First-principles data

formula & symmetry & system & functional & result & measured \\
\hline
Ni2GaAs & Pmc21 & - & DFT (PBE) & a-axis lattice constant 3.568 Å; length of lattice vector b 5.793 Å; lattice parameter c 5.357 Å; density 7.860 g/cm3; ⟨dNN⟩ 2.362 Å; separation of the closest pair of atoms 2.327 Å & - \\
rock-salt stannous telluride & - & - & r²SCAN+rVV10 & volume per atom 32 A^3/atom & volume 31.45 Å³/atom (diffraction) \\
(112̄0)-oriented MgCdZn₃Se₅ surface & R3m & 8.2 Å thick & WC & theoretical band gap Eg 1.9 eV & - \\
SrCaSn₂O₆ & Fm3̄m & - & WC & electron band mass 0.18 m_e & - \\
(112̄0)-oriented CuPt-ordered InP₀.₅As₀.₅ surface & R3m & 6.3 Å thick & DFT (PBEsol) & ionization potential (IP) 5.1 eV & - \\
InTe & P63/mmc & - & PBE+D3(BJ) & volume per atom 35 A^3/atom & InTe (Fm-3m): volume 29.22 Å³/atom (diffraction) \\
PdTa₂S₄TeSe & Cm & - & PBE+D3(BJ) & enthalpy of formation -0.8 eV per atom & - \\
(110)-oriented ordered PbSe₀.₅Te₀.₅ surface & P4mm & 12.7 Å thick & DFT-LDA & ionization potential (IP) 4.8 eV & - \\
ordered In₀.₂Al₀.₈Sb & Imm2 & - & PW91 & theoretical max. energy gap near EF 0.767 eV; theoretical highest occupied to lowest unoccupied eigenvalue gap 0.767 eV & - \\
Ge₄P₂BrCl & - & Te_Cl in a sheet, 1 out of 4 & DFT (PBEsol) & a-axis lattice constant 3.702 Å; length of lattice vector b 4.414 Å; separation of the outermost nuclei along the surface normal 8.534 Å; avg. dopant–NN distance (2 neighbors) 2.684 Å; relative change in area per atom -0.503 % & - \\
TiTaSi₄ & C2 & Sn_Si (site 1 of 4), 1 out of 20 & DFT (PBEsol) & electronic density of states near the Fermi level (within about 0.4 eV) 0.415 states/eV per atom & - \\
tantalum disulphide (TaS₂) & R3̄m & - & r²SCAN+rVV10 & enthalpy of formation -1.2 eV per atom & TaS2 (phase not stated): formation enthalpy -354 kJ/mol, or -1.223 eV/atom (298.15 K) \\